Simulation summary

Calculations on the (100) surface of VS2 (No. 136) (t_film = 14.2 Å) with DFT (PBEsol) yield a surface energy σ of 0.54 J m-2.
With DFT (PBE), we obtain for ilmenite-type LiNbO3 (R-3) a length of lattice vector a of 5.244 Å and a cell parameter along the c axis of 14.44 Å. When it is measured, a = 5.212, c = 14.356 Å (diffraction).
With DFT (PBEsol), we obtain for CdZnO2 (P3m1) a volume per atom of 13.8 Å3/atom.
Calculations on In2B2AsP3 (No. 6) with PW91 (remark: doubtful: it includes the strain energy of another functional's geometry) yield a formation energy from the elements of 0.12 eV atom⁻¹.
With DFT (PBE), we obtain for Fe2PtNi (No. 47) a DOS near E_F (about ±0.2 eV) of 0.596 states/eV per atom, an average band velocity magnitude at E_F of 4.353 10⁵ m/s, a spin polarization near the Fermi level of -47.05 % and a maximum atom-resolved spin moment of 2.726 μB.
Calculations on the (0001) surface of alpha-Al2O3 (t_film = 6.5 Å) with HSE06@PBE yield a calculated E_gap of 6.87 eV. In the lab, bulk Al2O3 (R-3c) shows a band gap of 9.57 eV (at an unstated temperature, by vacuum ultraviolet spectroscopy).
With PET-OMat-S (machine-learned potential), we obtain for the (100) surface of SrCaTi2O6 (I-42m) (10.8 Å film) a surface energy σ of 0.79 J m-2.
Calculations on the (10-11) surface of NiAl4 (No. 166) (t_film = 7.3 Å) with DFT-LDA yield a vacuum work function of 4.33 eV.
Calculations on Sc2Co2SnSi (Fmm2) with DFT-LDA (remark: doubtful: it includes the strain energy of another functional's geometry) yield a formation energy from the elements of -0.38 eV atom⁻¹.
Calculations on the (010) surface of WMo (No. 65) (t_film = 6.7 Å) with rev-vdW-DF2 yield a DOS near E_F (about ±0.2 eV) of 0.917 states/eV per atom.
Calculations on a neutral vacant Mg site (VMg) (site 2 of 2) in MgZn2O3 (No. 156) (36-atom simulation cell) with DFT (PBEsol) yield a mean outward displacement of first-shell atoms from the defect site of 0.283 Å and a displacement d_max of the most displaced host atom of 0.551 Å.
With PET-MAD-S 1.6+D3(BJ) (machine-learned potential), we obtain for Sb4SeS3Te2 (No. 6) a bulk modulus K of 23 GPa.
Calculations on the (11-20) surface of PbHCl (No. 194) (t_film = 7.8 Å) with DFT (PBEsol) yield a calculated minimum direct band gap of 0.865 eV.
Calculations on a neutral vacant Li site (VLi) in rock salt LiH (54-atom simulation cell) with DFT (PBE) yield a calculated largest E_g near the Fermi energy of 3.088 eV and a calculated energy gap between occupied and unoccupied states of 0.000 eV.
Calculations on the (001) surface of LaYO3 (No. 12) (t_film = 22.9 Å) with DFT (r2SCAN) yield an EA of 1.19 eV.
Calculations on HfSn3Se8 (P-3m1) with optB88-vdW yield a volume per atom of 27.0 Å3/atom.
Calculations on a neutral vacant As site (VAs) (next to 1 Al and 3 Ga) in GaAlNAs (No. 156) (32-atom simulation cell) with BLYP (remark: doubtful) yield a DOS near E_F (about ±0.4 eV) of 0.219 states/eV per atom.
With MACE-MPA-0 (machine-learned potential), we obtain for MgGeO3 (No. 8) a bulk modulus K of 108 GPa. Experiment gives MgGeO3 (R-3) a bulk modulus of 180 GPa (single crystal, high-pressure single-crystal X-ray diffraction).
With DFT (PBEsol), we obtain for YLaSb2Te2 (No. 99) a length of lattice vector a of 4.288 Å and a cell parameter along the c axis of 9.345 Å.
Calculations on Sr2Fe4P3Br3 (Amm2) with DFT (r2SCAN) yield a net magnetic moment μ of 1.00 Bohr magnetons per atom.
Calculations on Ca3Au (No. 62) with DFT-LDA yield a calculated E_gap of 0.00 eV.
Calculations on P substituting for Te in Cd2STe (P-4m2) (1 in 8) with DFT (PBE) (remark: doubtful) yield an energy of substitution of 1.42 eV.
With PET-OMat-S (machine-learned potential), we obtain for the (010) surface of SnGeTe2 (No. 8) (t_film = 6.4 Å) a surface energy σ of 0.33 J m-2.
With DFT (PBE), we obtain for the (001) surface of rock salt InP (t_film = 8.3 Å) a surface energy σ of 0.40 J m-2. Measurements on InP (F-43m) find a surface energy of 0.86 J/m² (single crystal, (110) face, indentation bend fracture).
With DFT (PBEsol), we obtain for HfZrN2 (No. 123) a Debye characteristic temperature from elastic data of 575.3 K.
With DFT (PBE), we obtain for N substituting for O (next to 1 Ti and 1 Zr) in Ba2ZrTiO6 (P4mm) (8.33% N) a length of lattice vector a of 5.821 Å, a cell parameter along the c axis of 4.286 Å, an average distance from the dopant site to its 2 nearest neighbors of 2.107 Å and a volumetric strain based on volume per atom of 1.249 %.
Calculations on the (11-20) surface of Cd2SSe (No. 166) (t_film = 7.9 Å) with DFT (PBE) yield a surface energy σ of 0.42 J m-2.
With DFT (PBEsol), we obtain for Si2CGe (R3m) (remark: doubtful) a length of lattice vector a of 3.380 Å and a cell parameter along the c axis of 17.96 Å.
With HSE06@PBE, we obtain for a neutral vacant S site (VS) in 2H-MoS2 (No. 194) (24-atom simulation cell, +0.75% equibiaxial strain parallel to (0001)) a calculated largest E_g near the Fermi energy of 0.693 eV and a calculated energy gap between occupied and unoccupied states of 0.693 eV.
Calculations on the (100) surface of marcasite-type FeSe2 (No. 58) (t_film = 11.7 Å) with DFT-LDA (remark: doubtful) yield a calculated E_gap of 0.00 eV. Experimentally, bulk FeSe2 (Pnnm) has a band gap of 0.9 eV.
With DFT-LDA, we obtain for Sb2Se3 (Pnma) (remark: doubtful: the k-points may have missed a band edge, or a crossing of bands) a calculated E_gap of 0.77 eV. Measurements on it find a band gap of 1.16 eV (indirect, optical absorption threshold).
Calculations on the (11-20) surface of Ga2PSb (P3m1) (8.1 Å film) with DFT (PBEsol) yield an average nearest-neighbor distance of 2.404 Å, a geometric slab thickness excluding atomic radii of 7.179 Å and a minimum interatomic distance of 2.306 Å.